Calculated properties

AuPbO2 (P63/mmc); PET-MAD-S 1.6 (machine-learned potential); atomic volume 18 Å3/atom
Ga3Al3NAs5 (Pmm2), -1.6% biaxial strain in the (001) plane; MACE-MPA-0 (machine-learned potential); atomic volume 21 Å3/atom
Sc2YAlN4 (Pmmm), at 5 GPa; DFT (PBEsol) (remark: doubtful: the gap is so narrow that the bands may be crossed or inverted); calculated E_g 0.1 eV
HfSeTe, 2D form, +3.6% biaxial strain in its plane; DFT (PBE); mean nearest-neighbour distance 2.784 Å; thickness d from the bottommost to the topmost atom 3.566 Å; shortest Hf–neighbor distance in the first coordination shell 2.717 Å; largest Hf–ligand distance in the first coordination shell 2.925 Å
beryllia (BeO) (P42/mnm), +2% biaxial strain in the (001) plane; DFT (PBE); lowest zone-centre optic mode frequency (negative when imaginary) 195.8 1/cm; ε_∞ (isotropic average) 3.024; vs observed: unstrained BeO (P63mc): electronic permittivity 2.95 (square of refractive index)
GaVGe2 (R3m); DFT (r2SCAN); calculated E_g 0.0 eV
1T-TiTe2 (P-3m1), +3% biaxial strain in the (0001) plane; PBE+D3(BJ) (remark: without LO-TO splitting); maximum zone-center phonon frequency (no LO-TO splitting) 268 1/cm
3C-gallium(III) phosphide; PBE0; calculated E_g 3.0 eV; vs observed: band gap 2.25 eV (zincblende, 300 K)
Rb2Pd3S4 (Fddd); DFT (PBE); calculated density 4.388 g/cm^3; mean nearest-neighbour distance 2.644 Å; a 6.220 Å; length of lattice vector b 10.94 Å; lattice constant c 27.51 Å; average nearest-neighbor distance at the 3-coordinate S site 2.367 Å
Sn2GeSiO8 (Cmm2); mBJ; electron band mass 0.30 mₑ
HfNbCN (P3m1); DFT (PBE); E_f -1.1 eV/atom
FeSi-type RuSi (P213); HSE06@PBE (remark: doubtful: the step to a band edge, which was taken from another method's bands, may not hold here); calculated smallest valence-to-conduction band gap at the same k-point 0.418 eV; vs observed: band gap 0.31 eV (activated resistivity)